Simulation summary

| Compound | Symmetry | Case | experiment | Theory | Remark | Result |
|---|---|---|---|---|---|---|
| titanium zirconium selenide (TiZrSe4) | - | sheet | - | HSE06 hybrid DFT | doubtful: the step to a band edge, which was taken from another method's bands, may not hold here | electron affinity 5.20 eV |
| ruthenium diselenide | Pnnm, no. 58 | - | RuSe2 (Pa-3): volume = 17.41 Å³/atom (diffraction) | CHGNet 0.3.0 (machine-learned potential) | - | cell volume per atom 19.0 A^3/atom |
| GaInAsSb | I-4m2, no. 119 | - | - | PET-OMat-S (machine-learned potential) | - | E_f -0.16 eV atom⁻¹ |
| MoAgP2Se6 | C2, no. 5 | - | - | DFT-LDA | - | E_f -0.06 eV atom⁻¹ |
| Pb4S3Te | P-1 | - | - | DFT (PBE) | - | cell parameter a 4.344 angstrom; b 7.520 angstrom; lattice parameter c 7.528 angstrom; ρ_calc 7.534 g/cm^3; mean NN distance 3.037 angstrom |
| CdSnSi2O7 | C2 | +0.75% biaxial strain in the (001) plane | - | DFT (PBE) | - | cell parameter a 6.907 angstrom; b 8.705 angstrom; lattice parameter c 4.682 angstrom; ρ_calc 4.831 g/cm^3; mean NN distance 1.735 angstrom; shortest center-to-vertex distance in the Sn coordination polyhedron 2.066 angstrom |
| VWGeSi3 | P4mm, no. 99 | - | - | DFT (PBEsol) | - | E_f -0.38 eV atom⁻¹ |
| CdMgTe2 | P3m1 | - | - | PW91 | - | single-crystal elastic constant C33 60.23 GPa; single-crystal elastic constant C44 10.84 GPa; VRH Poisson's ratio 0.357; longitudinal sound velocity vl (polycrystalline) 3.378 km s⁻¹; shear sound speed (polycrystalline) 1.593 km s⁻¹; Debye temperature (elastic) 161.9 K |
| chromium manganese oxide (CrMnO4) | P21/m, no. 11 | uniaxially strained by +1.6% along [001] | - | DFT (PBEsol) | - | cell parameter a 4.557 angstrom; b 2.865 angstrom; lattice parameter c 9.263 angstrom; ρ_calc 4.695 g/cm^3; mean NN distance 1.883 angstrom; shortest center-to-vertex distance in the O coordination polyhedron 1.877 angstrom |
| gallium aluminum antimonide (GaAl2Sb3) | P3m1, no. 156 | (10-10)-plane biaxial strain: +2.4% | - | r2SCAN+D3(BJ)-ATM+SOC | - | cell volume per atom 29.9 A^3/atom |
| hafnium zirconium tantalum oxide (Hf2ZrTaO8) | Pmm2, no. 25 | (001)-plane biaxial strain: +1% | - | DFT (PBEsol) | doubtful | average DOS within approximately ±0.4 eV of the Fermi level 0.289 states/eV per atom |
| Ga2AsCl | Pmn21, no. 31 | (001)-plane biaxial strain: -1% | - | HSE06@PBE | - | calculated smallest direct gap 1.812 eV |
| lithium manganese tantalum oxide (Li2Mn3TaO8) | C2/m, no. 12 | - | - | PET-OMat-S (machine-learned potential) | without LO-TO splitting | highest Γ-point phonon frequency 712 1/cm |
| B2NP | P-6m2 | at 2 GPa | - | DFT-LDA | - | CBM effective mass 0.07 mₑ |
| lithium lead gallium telluride (Li3PbGaTe4) | P-43m, no. 215 | - | - | PET-OMAD-S (machine-learned potential) | - | G_Hill 7.33 GPa; modulus of elasticity (Hill average) 20.40 GPa; single-crystal elastic constant C11 42.47 GPa; single-crystal elastic constant C12 25.44 GPa; single-crystal elastic constant C44 6.64 GPa |
| AlB3P4 | Imm2 | - | - | PBE+D3(BJ) | - | ρ_calc 2.271 g/cm^3; mean NN distance 1.914 angstrom; cell parameter a 3.346 angstrom; b 13.39 angstrom; lattice parameter c 5.983 angstrom; average distance from the P site to its first coordination shell 1.916 angstrom |